Computed values

formula	symmetry	method	remark	calculated VBM–CBM gap [eV]	experimental value
GaSbS3	P2_1/c, No. 14	HSE06	-	2.68	-
LaGa(PO4)2	P-3	HSE06	-	7.27	-
FeRh2Pt8	C2/m	r2SCAN	-	0.00	-
KHg2RuBr8	P-1, No. 2	HSE06	-	1.78	-
Ca8Fe5Al3O20	P1, No. 1	HSE06	-	3.60	-
CsBC3BrF9	P213	HSE06	-	7.63	-
NaCoCl4	P-1	HSE06	-	2.31	-
MnGe2Br6	C2/m, No. 12	r2SCAN+U+rVV10	-	2.69	-
AgCrSe2	R-3m	HSE06	-	1.24	AgCrSe2 (ordered layered phase, R3m): band gap = 0.5 eV (single crystal, optical conductivity from reflectivity)
Cs2ScSe3	Cmcm, No. 63	HSE06	-	0.00	-
Cs2BaNb2O7	C2/m	HSE06	-	3.42	-
SrYAg2	Amm2, No. 38	r2SCAN	-	0.00	-
BiGaF6	R-3, No. 148	HSE06	-	6.44	-
Hf2Rh3Ga	P-3m1, No. 164	r2SCAN	-	0.00	-
K5PuO6	C2/m	HSE06	-	3.54	-
Zr4MoCu3	P4/mmm, No. 123	r2SCAN	-	0.00	-
CaNi4GeP2	P4/mmm, No. 123	HSE06	-	0.00	-
CsGeVCl6	P312, No. 149	HSE06	-	1.97	-
CaZrCl6	P-31c	HSE06	-	4.85	-
Ni2Rh3	C2/m, No. 12	r2SCAN	-	0.00	-
Sr2CaRh2	Immm, No. 71	r2SCAN	-	0.00	-
MnAsO4	Pnma, No. 62	HSE06	-	2.93	-
KLaTiS4	P2_1/m, No. 11	HSE06	-	3.03	-
AgPt2F11	I4/mcm	HSE06	-	0.75	-
Zr2CoNi	P2_1/m, No. 11	r2SCAN	-	0.00	-
In(SO4)(OH)	C2/c	HSE06	-	5.38	-
Mg14CrGa	P-6m2, No. 187	r2SCAN	-	0.00	-
InHF	C2/m, No. 12	r2SCAN+rVV10	-	0.00	-
Er2Te4SO14	P-1, No. 2	HSE06	4f levels left out	4.88	-
Ca2Ni4CuGe3	P-4m2, No. 115	r2SCAN	-	0.00	-
TaNb2Ru	F-43m	r2SCAN	-	0.00	-
C10H18	P21/c	HSE06	-	5.89	-